With HSE, we obtain for Ca2CoO3 (#71) (at the lattice parameters of Ca2MnO3) a magnetic moment of 0.00 μB per atom.
Calculations on Cr3Co (#63) with r²SCAN (remark: doubtful) yield a magnetic moment of 0.77 μB per atom.
Calculations on CaMn2O5 (#59) (uniaxial strain ∥ [001]: +3%) with MS2 yield a magnetic moment of 0.00 μB per atom.
With GGA-PBEsol, we obtain for Mn2HgC (#166) (↑↑ spin arrangement) a magnetic moment of 1.06 μB per atom.
Calculations on V2MoSe6 (#187) (uniaxial strain ∥ [11-20]: +2%) with rev-vdW-DF2 yield a magnetic moment of 0.19 μB per atom.
Calculations on MnGa2 (I4/mmm) with PBEsol+SOC yield a magnetic moment of 0.32 μB per atom.
With TASK, we obtain for MnNi5P (#123) a magnetic moment of 0.64 μB per atom.
Calculations on H6VO3F3 (#160) with LDA+U yield a magnetic moment of 0.15 μB per atom.
With PBEsol+SOC, we obtain for antiperovskite Co4N ((001) in-plane biaxial strain of +0.75%) a magnetic moment of 1.24 μB per atom.
Calculations on Mn2Al2Si (#164) with HSE yield a magnetic moment of 1.32 μB per atom.
With r²SCAN, we obtain for Mg2Fe3Ge (#166) a magnetic moment of 1.08 μB per atom.
With r²SCAN, we obtain for HfNi7 (#187) (sheared by +3.6% between the [1-100] and [0001] axes) a magnetic moment of 0.28 μB per atom.
With PBEsol+SOC, we obtain for Co2FeSi (#225) (uniaxial strain ∥ [111]: -1.5%) a magnetic moment of 1.29 μB per atom. When unstrained Co2FeSi (Fm-3m) is measured, the saturation moment per atom is 1.482 μB (powder, 4.2 K, SQUID magnetometry).
Calculations on Co4Ni (#71) ((100) in-plane biaxial strain of -2%) with GGA-PBEsol yield a magnetic moment of 1.39 μB per atom.
With r²SCAN, we obtain for VCo3 (#139) (at the lattice parameters of VPd3) (remark: doubtful) a magnetic moment of 0.77 μB per atom.
Calculations on NaMnAsO4 (#82) (↑↑ spin arrangement) with PBEsol+SOC yield a magnetic moment of 0.71 μB per atom.
Calculations on MnCo3Al2 (#164) (uniaxial strain ∥ [0001]: +3%) with DFT-LDA yield a magnetic moment of 0.69 μB per atom.
With r2SCAN+rVV10, we obtain for Ta4OsFe3 (P4/mmm) a magnetic moment of 0.47 μB per atom.
With HSE, we obtain for FePdS2 (#187) a magnetic moment of 0.74 μB per atom.
With GGA-PBEsol, we obtain for TaCr4Al3 (P4/mmm) a magnetic moment of 1.06 μB per atom.
With HSE, we obtain for Mg6MnAs2 (P-62m) a magnetic moment of 0.47 μB per atom.
With GGA-PBEsol, we obtain for Co8NiAg (#156) ((11-20) in-plane biaxial strain of +3%) (remark: doubtful) a magnetic moment of 1.39 μB per atom.
Calculations on HfVCr2N2 (Amm2) with v2-sregTM yield a magnetic moment of 0.34 μB per atom.
Calculations on SrMnNiGe2 (#22) (I-4m2-ordered) with r2SCAN+rVV10 yield a magnetic moment of 0.68 μB per atom.